PET-OMAD-S (machine-learned potential) gives YTaN2 in R-3m, #166 (remark: without LO-TO splitting) an ω_max(Γ) of 543 cm-1. r2SCAN predicts that TiCoGe2Si2 in R3m has a product of resistivity and electron mean free path along the c direction of 17.17 10⁻¹⁶ Ω m². M06-2X predicts that BGaAlP3 in P3m1, #156 has a computed band-gap energy of 3.9 eV. r2SCAN predicts that AlGa3O6 in Pc, #7 has a mean bond length at the Ga site for 6-fold coordination of 2.008 Å and a mean bond length at the Al site for 6-fold coordination of 1.927 Å. PBEsol gives PbZn3S4 in I-42m an elastic-constant Debye temperature T_D of 139.1 K. r2SCAN gives B4NAs2Bi in I-4, #82 an electron effective mass of 0.34 m₀. HSE06 gives ZrRhCoAl in F-43m, #216 (remark: not the ground state) a bulk modulus B of 165 GPa. PBEsol predicts that AlTeSe in P1 (on the lattice of ScTeSe) has a lowest optical phonon frequency at Γ (imaginary shown as negative) of 56.82 cm-1. r2SCANh gives HgCdSTe in P3m1, #156 a mean atomic volume of 30 Å³/atom. HSE12+SOC gives Cd3Zn2Se2Te3 in Imm2, #44 (ε_biax = +1% in the (010) plane) a computed E_g^dir of 1.444 eV, an E(ε) − E(0) of 1.522 meV/atom and a half-trace of the in-plane stress tensor (compression negative) of 0.813 GPa. LDA gives Co3AgC in Pm-3m, #221 a heat of formation of 0.2 eV per atom. r2SCAN gives SrLuAgS3 in Cmcm, #63 an electron effective mass of 0.64 m₀. r2SCAN predicts that CsHO in Cmc2_1, #36 (ε_biax = -1.5% in the (001) plane) has a lowest optical phonon frequency at Γ (imaginary shown as negative) of 57.82 cm-1, an average high-frequency dielectric constant of 2.795 and a n_avg (long-wavelength limit, mean over directions) of 1.672. PBEsol gives NbHfTaC3 in Imm2 a longitudinal acoustic velocity (polycrystalline average) of 7.093 km/s, a polycrystalline shear wave velocity of 4.307 km/s and an elastic-constant Debye temperature T_D of 630.6 K. LDA gives SnGeSSe in R3m, #160 (remark: doubtful: the k-points may have missed a band edge, or a crossing of bands) a computed band-gap energy of 0.3 eV. HSE06 predicts that TiV4W in F-43m, #216 (ε_biax = +1% in the (001) plane) has a computed band-gap energy of 0.0 eV. MACE-MPA-0 (machine-learned potential) predicts that Lu2Si2O7 in Fd-3m, #227 has a Hill-averaged shear modulus G_H of 119.8 GPa, a VRH-averaged elastic modulus E of 305.0 GPa, an elastic stiffness c11 of 429.6 GPa, an elastic stiffness c12 of 121.2 GPa, an elastic stiffness c44 of 101.1 GPa and a Poisson's ratio (Hill) of 0.273. In experiments on Lu2Si2O7 (beta (type C), C2/m), the Young's modulus is 198 GPa (ceramic, 300 K, nanoindentation). PBEsol predicts that Nb3MoRu2 in Cmmm, #65 (ε_biax = -1.5% in the (001) plane) (remark: without LO-TO splitting) has an ω_max(Γ) of 267 cm-1. WC gives BaSiN2 in I-42d, #122 a heat of formation of -1.4 eV per atom. DD-RSH-CAM gives Ga2AlN3 in I-4m2, #119 (ε_biax = -0.75% in the (110) plane) a computed band-gap energy of 4.4 eV. When Ga2AlN3 (alloy, P63mc) is measured, the band gap is 4.09 eV (film, photoluminescence peak). PBEsol gives MgZn5O6 in P-3m1 (at 12 GPa) (remark: without LO-TO splitting) an ω_max(Γ) of 636 cm-1. PBEsol predicts that HfRhCuSi2 in I-4m2, #119 has a mean density of states in a window of roughly ±0.2 eV centred on E_F of 0.430 states/eV per atom, a Hill-averaged shear modulus G_H of 67.58 GPa, a VRH-averaged elastic modulus E of 180.8 GPa, an elastic stiffness c11 of 220.3 GPa, an elastic stiffness c12 of 163.7 GPa and an elastic stiffness c13 of 153.6 GPa. r2SCAN gives Cu2GaBTe4 in I-4, #82 (-0.5% [100] uniaxial strain) a lowest optical phonon frequency at Γ (imaginary shown as negative) of 63.13 cm-1. HSE06 predicts that ilmenite-type ZnTiO3 in R-3, #148 (ε_biax = +2.4% in the (0001) plane) has a computed band-gap energy of 4.7 eV. As measured, unstrained ZnTiO3 (R-3) has a band gap of 3.06 eV.